Computed values

Measurements on Ga2O3 (C2/m) find a volume of 10.44 Å³/atom (273 K, diffraction). With rev-vdW-DF2, we obtain for Ga2O3 [Pnma, no. 62] a mean atomic volume of 12 Å³ per atom.

With GFN1-xTB (tight binding), we obtain for WSSe [Pm] (+0.75% uniaxial strain along [001]) (remark: doubtful: it relaxed to a cell whose proportions differ from the given one's by over 8%) a mean atomic volume of 18 Å³ per atom.

Calculations on Li2GeTe3 [Imm2] with DFT-LDA yield a mean atomic volume of 28 Å³ per atom.

Calculations on NbWAl6 [C2/m] with MACE-MPA-0 (machine-learned potential) yield a mean atomic volume of 15 Å³ per atom.

Calculations on TaMo2 [Fd-3m, no. 227] with MS-B86bl yield a mean atomic volume of 17 Å³ per atom.

With PET-OMat-S (machine-learned potential), we obtain for LuTlSe2 [R-3m, no. 166] a mean atomic volume of 28 Å³ per atom.

With GGA-PBEsol, we obtain for Ir21B6Sn2 [Fm-3m, no. 225] (at 10 gigapascals) a mean atomic volume of 13 Å³ per atom.

Calculations on VWO4 [Pmc21] with GGA-PBEsol yield a mean atomic volume of 11 Å³ per atom.

Calculations on CdGd3O [R-3m, no. 166] with r²SCAN yield a mean atomic volume of 23 Å³ per atom.

Experiment gives La2O3 (Ia-3) a volume of 18.62 Å³/atom (diffraction). Calculations on hexagonal La2O3 with GGA-PBEsol yield a mean atomic volume of 16 Å³ per atom.

Calculations on FeCo2NiPd [P-1, no. 2] (ordered, space group P-1, 60% unlike pairs) with PET-OMat-S (machine-learned potential) yield a mean atomic volume of 12 Å³ per atom.

Calculations on Lu2Pt2In [P4/mbm, no. 127] with HSE yield a mean atomic volume of 21 Å³ per atom.

Calculations on Ca2Pt2Hg [Immm, no. 71] with GGA-PBEsol yield a mean atomic volume of 22 Å³ per atom.

Calculations on PtSi2O4 [P21/c, no. 14] (uniaxial strain ∥ [100]: -2%) with r2SCAN+rVV10 yield a mean atomic volume of 10 Å³ per atom.

Calculations on Sn3SeTe2 [I4/mmm] with GGA-PBEsol yield a mean atomic volume of 30 Å³ per atom.

Calculations on CoIrGe2 [P21, no. 4] (uniaxial strain ∥ [001]: +1.6%) with GGA-PBEsol yield a mean atomic volume of 13 Å³ per atom.

With HSE12, we obtain for V3Mo3Sn2 [R-3, no. 148] a mean atomic volume of 15 Å³ per atom.

With GGA-PBEsol, we obtain for Cu3AgO4 [Fmmm, no. 69] a mean atomic volume of 12 Å³ per atom.

Calculations on Pd2Cu13 [P-1, no. 2] with GGA-PBEsol yield a mean atomic volume of 12 Å³ per atom.

Calculations on Sc4ZrS [C2/c, no. 15] with MACE-MPA-0 (machine-learned potential) yield a mean atomic volume of 23 Å³ per atom.

With GFN1-xTB (tight binding), we obtain for C6GeSi5 [P3m1] a mean atomic volume of 12 Å³ per atom.

With WC, we obtain for MnAl6Sn2 [P-62m, no. 189] a mean atomic volume of 18 Å³ per atom.

With OFR2, we obtain for Ti2MoCu [Fm-3m, no. 225] a mean atomic volume of 15 Å³ per atom.

With r²SCAN, we obtain for TlGeTe3 [P21/m, no. 11] (at 2 gigapascals) (remark: doubtful: the cells may differ in a second way, such as a distortion that only some of them made, so their differences needn't come from the stated change) a mean atomic volume of 29 Å³ per atom.

With r2SCAN+D3(BJ), we obtain for CTe2 [P42/mnm] a mean atomic volume of 36 Å³ per atom.

With PET-MAD-S 1.6+D3(BJ) (machine-learned potential), we obtain for Mg2CdZnTe4 [I-42m] (-2% biaxial strain in the (001) plane) a mean atomic volume of 32 Å³ per atom.

Calculations on SbInO3 [Pnma, no. 62] with PET-OMat-S (machine-learned potential) yield a mean atomic volume of 14 Å³ per atom.

Experiment gives C10H8N2S2 (P21/c) at ambient pressure a volume of 10.94 Å³/atom (153 K, diffraction). Calculations on C10H8N2S2 [P21/c, no. 14] (at 2 gigapascals) with rVV10 yield a mean atomic volume of 10 Å³ per atom.

With GGA-PBEsol, we obtain for Ir2CuAl [P4/mmm, no. 123] a mean atomic volume of 13 Å³ per atom.

Calculations on Cd3GeO [Pm-3m, no. 221] with MACE-MPA-0 (machine-learned potential) yield a mean atomic volume of 20 Å³ per atom.

With HSE06+D3, we obtain for C18H10Cl2O2Te2 [P-1] a mean atomic volume of 13 Å³ per atom.

Calculations on MgCo4In3 [P4/mmm, no. 123] with GGA-PBEsol yield a mean atomic volume of 14 Å³ per atom.